{"compound": "palladium cobalt nickel silicide PdCoNi₂Si₈", "space_group": "R3̄m", "system": "at a pressure of 6 GPa", "method": "PBEsol", "cell volume per atom [Å³/atom]": 13}
{"compound": "Ta-Rh compound TaRh", "space_group": "P4/mmm", "method": "r2SCAN", "cell volume per atom [Å³/atom]": 16}
{"compound": "yttrium nickel germanide YNiGe₂", "space_group": "Cmcm", "method": "r2SCAN", "cell volume per atom [Å³/atom]": 18}
{"compound": "paraelectric thiourea (thiocarbamide)", "method": "PET-OMat-S+D3(BJ) (machine-learned potential)", "cell volume per atom [Å³/atom]": 10, "observed": "volume 11.27 Å³/atom (diffraction)"}
{"compound": "SrPb2Te3", "space_group": "P-3m1", "method": "SCAN+rVV10", "cell volume per atom [Å³/atom]": 35}
{"compound": "Ge5MoRh4", "space_group": "P4/mmm", "method": "PET-OMat-S (machine-learned potential)", "cell volume per atom [Å³/atom]": 15}
{"compound": "Ca-In compound Ca₂In", "space_group": "Cmc2₁", "method": "BEEF-vdW", "cell volume per atom [Å³/atom]": 34, "observed": "Ca2In (Pnma): volume 32.53 Å³/atom (diffraction)"}
{"compound": "Nb7Ru", "space_group": "Im-3m", "system": "+3% uniaxial strain along [001]", "method": "PBEsol", "cell volume per atom [Å³/atom]": 17}
{"compound": "Co-Ni-Cu-Al compound Co₂NiCuAl₄", "space_group": "Pmm2", "method": "HSE06", "cell volume per atom [Å³/atom]": 12}
{"compound": "Li-Al compound Li₇Al", "space_group": "P1̄", "method": "PBEsol", "cell volume per atom [Å³/atom]": 18}
{"compound": "SbP", "space_group": "C2/m", "system": "at 1 GPa", "method": "r2SCAN", "cell volume per atom [Å³/atom]": 27}
{"compound": "lanthanum iron silicide LaFeSi", "space_group": "P4/nmm", "system": "(100) in-plane biaxial strain of -3%", "method": "r2SCAN+SOC", "cell volume per atom [Å³/atom]": 19}
{"compound": "Bi-IV", "space_group": "Cmce", "system": "+1.5% uniaxial strain along [001]", "method": "HSE06", "cell volume per atom [Å³/atom]": 32, "observed": "unstrained Bi (R-3m): volume 35.38 Å³/atom (diffraction)"}
{"compound": "Sc-Fe-Co compound Sc₂FeCo₃", "space_group": "R3̄m", "system": "(0001) in-plane biaxial strain of -0.8%", "method": "MACE-MPA-0 (machine-learned potential)", "cell volume per atom [Å³/atom]": 14}
{"compound": "La₂SbBr₂", "space_group": "P3̄m1", "method": "rev-vdW-DF2", "cell volume per atom [Å³/atom]": 35}
{"compound": "tin lead selenide SnPbSe₂", "space_group": "P4/mmm", "method": "PBEsol", "cell volume per atom [Å³/atom]": 27}
{"compound": "Zn₃Hg₃S₄Se₂", "space_group": "P3m1", "system": "ε_[112̄0] = -1.5%, uniaxial", "method": "r2SCAN", "cell volume per atom [Å³/atom]": 24}
{"compound": "lead thiosilicate (Pb₂SiS₄)", "space_group": "Ama2", "method": "r2SCAN", "cell volume per atom [Å³/atom]": 25, "observed": "Pb2SiS4 (P21/c): volume 24.43 Å³/atom (diffraction)"}
{"compound": "montroydite (mercury monoxide)", "method": "PBEsol+D3(BJ)", "remark": "doubtful: it relaxed to a cell whose proportions differ from the given one's by over 8%", "cell volume per atom [Å³/atom]": 14, "observed": "volume 16.07 Å³/atom (diffraction)"}
{"compound": "cadmium mercury selenide Cd₃Hg₂Se₅", "space_group": "R3m", "method": "SevenNet-l3i5 (machine-learned potential)", "cell volume per atom [Å³/atom]": 30}
{"compound": "Ru-Sn compound RuSn₂", "space_group": "I4/mcm", "method": "PBEsol", "cell volume per atom [Å³/atom]": 19, "observed": "volume 19.37 Å³/atom (diffraction)"}
{"compound": "chalcopyrite-type CuPN₂", "system": "(001) in-plane biaxial strain of +1.2%", "method": "HSE06", "cell volume per atom [Å³/atom]": 10}
{"compound": "Ga₂Y₂Ge₂N", "space_group": "I4/mmm", "method": "PBEsol", "cell volume per atom [Å³/atom]": 18}
{"compound": "NiSi2P3", "space_group": "Cm", "method": "PBEsol", "cell volume per atom [Å³/atom]": 17}